Relaxed structures from a DFT study of Cr on Al's site in AlN (P63mc); neutral

They can include metastable forms, forms that only their symmetry keeps from distorting, and reference structures, such as a clean host or a free molecule. Many lattices were held, and may come from another functional.

A supercell with the defect (35 Al, 1 Cr and 36 N atoms, net moment 3 μB), relaxed in r2SCAN:
72
Lattice="9.3154 0 0 4.6577 8.0673 0 0 0 9.952" pbc="T T T"
Al 3.133 1.789 0.017
Al 6.202 1.806 0.019
Al 4.65 4.486 0.007
Al 7.747 4.483 0.019
Al 10.869 4.488 0.014
Al 6.227 7.149 0.017
Al 9.315 7.171 0.005
Al 12.416 7.167 0.014
N 3.111 1.793 1.913
N 6.208 1.796 1.915
N 9.321 1.79 1.923
N 4.654 4.484 1.906
N 7.758 4.482 1.915
N 10.866 4.482 1.91
N 6.213 7.166 1.914
N 9.316 7.171 1.905
N 12.419 7.173 1.91
Al 1.561 0.892 2.496
Al 4.66 0.894 2.499
Al 7.761 0.899 2.494
Al 3.104 3.586 2.498
Al 6.206 3.588 2.5
Al 9.312 3.586 2.494
Al 4.657 6.275 2.498
Al 7.767 6.274 2.499
Al 10.866 6.276 2.497
N 1.553 0.896 4.4
N 4.659 0.894 4.395
N 7.766 0.899 4.4
N 3.105 3.587 4.394
N 6.206 3.588 4.395
N 9.315 3.582 4.4
N 4.656 6.274 4.394
N 7.766 6.275 4.395
N 10.867 6.275 4.395
Al 3.109 1.794 4.981
Al 6.208 1.796 4.98
Al 9.318 1.791 4.995
Al 4.655 4.483 4.987
Al 7.759 4.482 4.98
Al 10.868 4.483 4.982
Al 6.211 7.167 4.981
Al 9.315 7.171 4.988
Al 12.42 7.17 4.982
N 3.113 1.797 6.875
N 6.206 1.799 6.873
N 9.322 1.789 6.917
N 4.653 4.484 6.885
N 7.756 4.482 6.873
N 10.868 4.484 6.88
N 6.211 7.162 6.875
N 9.315 7.171 6.887
N 12.419 7.17 6.879
Al 1.579 0.881 7.465
Al 4.661 0.899 7.476
Al 7.746 0.894 7.462
Al 3.103 3.585 7.473
Al 6.206 3.588 7.471
Al 9.309 3.602 7.463
Al 4.657 6.277 7.473
Al 7.762 6.271 7.477
Al 10.868 6.275 7.474
N 1.66 0.834 9.351
N 4.67 0.898 9.372
N 7.693 0.881 9.355
N 3.1 3.583 9.373
N 6.199 3.592 9.37
N 9.293 3.655 9.355
N 4.658 6.28 9.373
N 7.767 6.263 9.373
N 10.87 6.274 9.371
Cr 9.339 1.78 9.896

A supercell with the defect (95 Al, 1 Cr and 96 N atoms, net moment 3 μB), relaxed in r2SCAN:
192
Lattice="12.4205 0 0 6.2102 10.7565 0 0 0 14.928" pbc="T T T"
Al 3.127 1.783 0.014
Al 6.215 1.792 0.011
Al 9.31 1.802 0.013
Al 4.653 4.479 0.009
Al 7.756 4.482 0.009
Al 10.846 4.51 0.018
Al 13.976 4.508 0.014
Al 6.207 7.163 0.009
Al 9.311 7.169 0.013
Al 12.418 7.174 0.008
Al 15.528 7.175 0.011
Al 7.774 9.827 0.018
Al 17.084 9.849 0.013
Al 10.869 9.855 0.008
Al 13.978 9.862 0.008
N 3.11 1.79 1.909
N 6.212 1.792 1.909
N 9.315 1.795 1.909
N 12.429 1.797 1.915
N 4.655 4.48 1.908
N 7.76 4.481 1.909
N 10.86 4.49 1.914
N 13.974 4.487 1.909
N 6.208 7.168 1.909
N 9.312 7.169 1.912
N 12.42 7.172 1.908
N 15.526 7.172 1.91
N 7.766 9.849 1.914
N 10.868 9.858 1.908
N 13.975 9.861 1.908
N 17.081 9.857 1.909
Al 1.559 0.888 2.49
Al 4.662 0.894 2.499
Al 7.765 0.897 2.498
Al 10.87 0.897 2.486
Al 3.103 3.584 2.498
Al 6.209 3.585 2.498
Al 9.314 3.587 2.5
Al 12.417 3.595 2.49
Al 4.657 6.273 2.498
Al 7.761 6.273 2.499
Al 10.867 6.279 2.502
Al 13.973 6.279 2.5
Al 6.211 8.961 2.501
Al 9.319 8.96 2.502
Al 12.423 8.965 2.496
Al 15.527 8.965 2.498
N 1.554 0.896 4.392
N 4.659 0.896 4.397
N 7.765 0.897 4.397
N 10.871 0.898 4.39
N 3.104 3.585 4.397
N 6.21 3.585 4.396
N 9.315 3.586 4.399
N 12.421 3.587 4.392
N 4.658 6.274 4.396
N 7.763 6.274 4.397
N 10.869 6.276 4.399
N 13.974 6.276 4.398
N 6.211 8.963 4.399
N 9.318 8.963 4.399
N 12.422 8.965 4.395
N 15.527 8.965 4.397
Al 3.105 1.791 4.985
Al 6.211 1.793 4.985
Al 9.318 1.792 4.984
Al 12.422 1.793 4.981
Al 4.657 4.481 4.985
Al 7.762 4.481 4.985
Al 10.869 4.482 4.985
Al 13.972 4.482 4.985
Al 6.209 7.17 4.985
Al 9.315 7.17 4.986
Al 12.421 7.172 4.986
Al 15.526 7.171 4.985
Al 7.763 9.86 4.985
Al 10.87 9.86 4.986
Al 13.974 9.86 4.985
Al 17.079 9.862 4.984
N 3.104 1.791 6.885
N 6.21 1.792 6.883
N 9.317 1.791 6.884
N 12.421 1.793 6.882
N 4.656 4.48 6.883
N 7.761 4.481 6.883
N 10.869 4.481 6.885
N 13.971 4.481 6.885
N 6.209 7.169 6.883
N 9.314 7.17 6.883
N 12.42 7.171 6.884
N 15.525 7.171 6.883
N 7.762 9.861 6.885
N 10.869 9.859 6.883
N 13.973 9.859 6.883
N 17.078 9.862 6.884
Al 1.551 0.897 7.476
Al 4.658 0.895 7.472
Al 7.763 0.896 7.471
Al 10.871 0.898 7.476
Al 3.105 3.585 7.472
Al 6.209 3.585 7.473
Al 9.315 3.585 7.47
Al 12.42 3.584 7.476
Al 4.657 6.274 7.472
Al 7.762 6.274 7.472
Al 10.868 6.275 7.471
Al 13.973 6.275 7.472
Al 6.21 8.963 7.47
Al 9.316 8.963 7.471
Al 12.421 8.964 7.473
Al 15.526 8.964 7.471
N 1.55 0.897 9.379
N 4.659 0.895 9.37
N 7.764 0.896 9.369
N 10.873 0.899 9.38
N 3.105 3.585 9.37
N 6.209 3.585 9.371
N 9.313 3.586 9.367
N 12.42 3.583 9.379
N 4.657 6.273 9.371
N 7.762 6.274 9.37
N 10.868 6.276 9.368
N 13.973 6.276 9.37
N 6.21 8.961 9.367
N 9.317 8.963 9.368
N 12.422 8.964 9.372
N 15.526 8.964 9.369
Al 3.108 1.792 9.959
Al 6.211 1.792 9.959
Al 9.313 1.795 9.957
Al 12.423 1.794 9.977
Al 4.656 4.481 9.961
Al 7.761 4.481 9.959
Al 10.863 4.485 9.955
Al 13.974 4.484 9.959
Al 6.209 7.169 9.959
Al 9.314 7.17 9.958
Al 12.419 7.171 9.96
Al 15.525 7.171 9.959
Al 7.763 9.854 9.955
Al 10.868 9.859 9.961
Al 13.974 9.86 9.961
Al 17.079 9.857 9.957
N 10.857 4.488 11.849
N 7.762 9.847 11.849
N 3.11 1.791 11.857
N 6.211 1.792 11.857
N 9.312 1.795 11.854
N 12.426 1.796 11.9
N 4.654 4.479 11.86
N 7.758 4.481 11.858
N 13.975 4.486 11.856
N 6.207 7.166 11.857
N 9.311 7.168 11.855
N 12.418 7.171 11.859
N 15.526 7.171 11.857
N 10.867 9.858 11.86
N 13.974 9.86 11.86
N 17.079 9.855 11.853
Al 1.573 0.875 12.442
Al 4.662 0.894 12.449
Al 7.763 0.897 12.449
Al 10.855 0.888 12.438
Al 3.102 3.583 12.449
Al 6.208 3.584 12.448
Al 9.312 3.588 12.447
Al 12.413 3.615 12.442
Al 4.656 6.273 12.448
Al 7.761 6.273 12.448
Al 13.974 6.28 12.449
Al 6.211 8.958 12.447
Al 12.422 8.964 12.45
Al 15.527 8.963 12.449
Al 10.863 6.278 12.45
Al 9.316 8.958 12.451
N 1.633 0.818 14.332
N 4.673 0.893 14.346
N 7.763 0.899 14.347
N 10.819 0.865 14.329
N 6.206 3.584 14.348
N 9.31 3.593 14.346
N 12.396 3.7 14.332
N 4.655 6.271 14.348
N 7.76 6.272 14.348
N 10.857 6.294 14.347
N 13.979 6.291 14.346
N 9.325 8.946 14.347
N 6.213 8.953 14.346
N 12.425 8.967 14.348
N 15.528 8.962 14.347
N 3.096 3.58 14.35
Cr 12.444 1.808 14.864

A supercell with the defect (35 Al, 1 Cr and 36 N atoms, net moment 3 μB), relaxed in HSE06 with r2SCAN's correction to the forces for the k-mesh:
72
Lattice="9.3133 0 0 4.6567 8.0656 0 0 0 9.9491" pbc="T T T"
Al 3.132 1.787 0.015
Al 6.199 1.805 0.017
Al 4.648 4.486 0.007
Al 7.745 4.483 0.017
Al 10.864 4.487 0.011
Al 6.227 7.147 0.016
Al 9.313 7.17 0.004
Al 12.411 7.166 0.012
N 3.109 1.79 1.913
N 6.205 1.794 1.914
N 9.319 1.786 1.919
N 4.65 4.481 1.905
N 7.754 4.478 1.914
N 10.861 4.479 1.909
N 6.209 7.161 1.913
N 9.311 7.167 1.905
N 12.414 7.169 1.909
Al 1.562 0.89 2.496
Al 4.66 0.893 2.498
Al 7.759 0.899 2.495
Al 3.103 3.585 2.496
Al 6.204 3.587 2.498
Al 9.31 3.585 2.494
Al 4.655 6.273 2.496
Al 7.765 6.272 2.498
Al 10.864 6.274 2.496
N 1.556 0.898 4.399
N 4.661 0.896 4.393
N 7.767 0.901 4.399
N 3.106 3.588 4.393
N 6.207 3.59 4.393
N 9.315 3.583 4.399
N 4.658 6.275 4.393
N 7.767 6.275 4.394
N 10.867 6.276 4.393
Al 3.109 1.794 4.979
Al 6.207 1.796 4.978
Al 9.317 1.791 4.994
Al 4.654 4.483 4.985
Al 7.758 4.481 4.978
Al 10.866 4.482 4.98
Al 6.21 7.165 4.979
Al 9.314 7.17 4.986
Al 12.418 7.169 4.981
N 3.11 1.794 6.873
N 6.202 1.796 6.872
N 9.318 1.786 6.914
N 4.649 4.482 6.883
N 7.751 4.479 6.871
N 10.863 4.48 6.878
N 6.207 7.158 6.874
N 9.31 7.168 6.885
N 12.413 7.167 6.878
Al 1.579 0.88 7.464
Al 4.659 0.898 7.474
Al 7.744 0.894 7.46
Al 3.102 3.584 7.47
Al 6.204 3.587 7.469
Al 9.307 3.6 7.461
Al 4.656 6.276 7.47
Al 7.76 6.269 7.473
Al 10.865 6.273 7.471
N 1.661 0.836 9.351
N 4.672 0.9 9.369
N 7.699 0.888 9.354
N 3.101 3.584 9.37
N 6.199 3.594 9.368
N 9.291 3.651 9.354
N 4.658 6.282 9.371
N 7.769 6.263 9.369
N 10.869 6.275 9.368
Cr 9.331 1.778 9.902

A supercell with the defect (35 Al, 1 Cr and 36 N atoms, net moment 3 μB), relaxed in PBEsol with r2SCAN's correction to the forces for the k-mesh:
72
Lattice="9.3391 0 0 4.6695 8.0879 0 0 0 9.9644" pbc="T T T"
Al 3.136 1.797 0.018
Al 6.22 1.813 0.017
Al 4.662 4.498 0.006
Al 7.766 4.491 0.017
Al 10.897 4.495 0.012
Al 6.239 7.171 0.018
Al 9.338 7.19 0.005
Al 12.451 7.188 0.012
N 3.119 1.795 1.918
N 6.222 1.798 1.918
N 9.347 1.789 1.911
N 4.663 4.493 1.91
N 7.776 4.49 1.918
N 10.892 4.491 1.913
N 6.227 7.179 1.918
N 9.338 7.186 1.909
N 12.449 7.188 1.913
Al 1.568 0.891 2.495
Al 4.673 0.895 2.502
Al 7.782 0.901 2.492
Al 3.112 3.594 2.501
Al 6.222 3.597 2.502
Al 9.336 3.594 2.492
Al 4.669 6.291 2.501
Al 7.787 6.288 2.502
Al 10.894 6.291 2.499
N 1.561 0.9 4.404
N 4.674 0.898 4.402
N 7.79 0.904 4.402
N 3.115 3.598 4.402
N 6.224 3.6 4.401
N 9.342 3.592 4.402
N 4.671 6.293 4.402
N 7.789 6.293 4.402
N 10.898 6.293 4.401
Al 3.117 1.798 4.987
Al 6.225 1.8 4.984
Al 9.343 1.795 4.997
Al 4.667 4.495 4.992
Al 7.78 4.493 4.984
Al 10.896 4.494 4.987
Al 6.228 7.186 4.987
Al 9.34 7.189 4.994
Al 12.452 7.189 4.987
N 3.115 1.798 6.888
N 6.22 1.801 6.883
N 9.342 1.792 6.919
N 4.662 4.494 6.893
N 7.773 4.491 6.883
N 10.892 4.492 6.89
N 6.223 7.181 6.888
N 9.335 7.187 6.897
N 12.448 7.187 6.89
Al 1.576 0.887 7.478
Al 4.672 0.9 7.486
Al 7.768 0.898 7.471
Al 3.11 3.594 7.481
Al 6.221 3.597 7.479
Al 9.332 3.606 7.471
Al 4.668 6.293 7.481
Al 7.782 6.287 7.486
Al 10.895 6.29 7.483
N 1.643 0.853 9.377
N 4.683 0.904 9.386
N 7.729 0.894 9.37
N 3.112 3.595 9.385
N 6.216 3.604 9.381
N 9.32 3.65 9.37
N 4.672 6.298 9.385
N 7.788 6.282 9.386
N 10.9 6.292 9.384
Cr 9.356 1.788 9.921
